Simulation summary

crystal	space group	case	functional	remark	result	experimental value
MgYPd	Pnma	-	PET-OMat-S (machine-learned potential)	-	formation energy from the elements -0.68 eV per atom	-
Ta4Ti3	P6/mmm	-	GGA-PBEsol	-	lowest ω_opt(Γ) (< 0 if imaginary) -32.96 cm^-1	-
NbNiPt	Pma2	-	MACE-MPA-0 (machine-learned potential)	-	formation energy from the elements -0.31 eV per atom	-
Mg2ZrSiO6	R3	-	HLE17	-	calculated lowest direct bandgap 5.002 eV	-
tin diselenide (SnSe2)	P63/mmc	-	rev-vdW-DF2	-	average DOS within approximately ±0.2 eV of the Fermi level 0.437 states/eV per atom; relative energy E_rel (reference: P21/c structure) 111.3 meV per atom	-
Mg4Zn3O7	R-3m	R-3m order with 29% unlike pairs	r²SCAN	-	calculated lowest direct bandgap 3.108 eV	-
La2Ni4InSi3	P-4m2	-4.5% uniaxial strain along [100]	GGA-PBEsol	-	average DOS within approximately ±0.2 eV of the Fermi level 0.714 states/eV per atom; ΔE vs. the undeformed cell 12.52 meV per atom; longitudinal stress in uniaxial tension (+) or compression (−) -5.364 GPa	-
Fe3Al2Si	P-3m1	-	DFT-LDA	doubtful	mean atomic volume 10.6 Å3/atom	-
scheelite lutetium orthovanadate	-	-	GGA-PBEsol	-	calculated lowest direct bandgap 2.502 eV	LuVO4 (I41/amd): band gap 3.87 eV (luminescence excitation spectra)
Ag3NbS2Se2	Cmm2	-	r²SCAN	-	formation energy from the elements -0.54 eV per atom	-
Cs2LiCrH6	P-3m1	spins alternating (0001) planes	revTPSS	-	net magnetic moment μ 0.00 Bohr magnetons per atom	-
2H beta-CuCNS	-	-	TPSSh	-	calculated lowest direct bandgap 3.390 eV; optical transition energy (median) 6.387 eV	CuCNS (rhombohedral beta-CuCNS, R3m): smallest direct gap 3.84 eV (film, UV-vis absorption)
NbCo4Ge3	I4/mmm	-	r²SCAN	doubtful: it relaxed to a cell whose proportions differ from the given one's by over 8%	formation energy from the elements -0.06 eV per atom	-
Ti3GaC	Pm-3m	+3% biaxial strain in the (001) plane	PET-OMat-S (machine-learned potential)	-	ΔE vs. the undeformed cell 24.52 meV per atom; average in-plane stress (σ_xx + σ_yy)/2 (tensile > 0) 8.616 GPa	-
Al8N4AsP3	Cm	+2.25% uniaxial strain along [010]	OFR2	-	mean atomic volume 15.0 Å3/atom	-
Cu3Au-type VPt3	-	+3% biaxial strain in the (001) plane, other dimensions held	LDA (VWN)	doubtful	average Fermi velocity 2.312 10⁵ m/s	-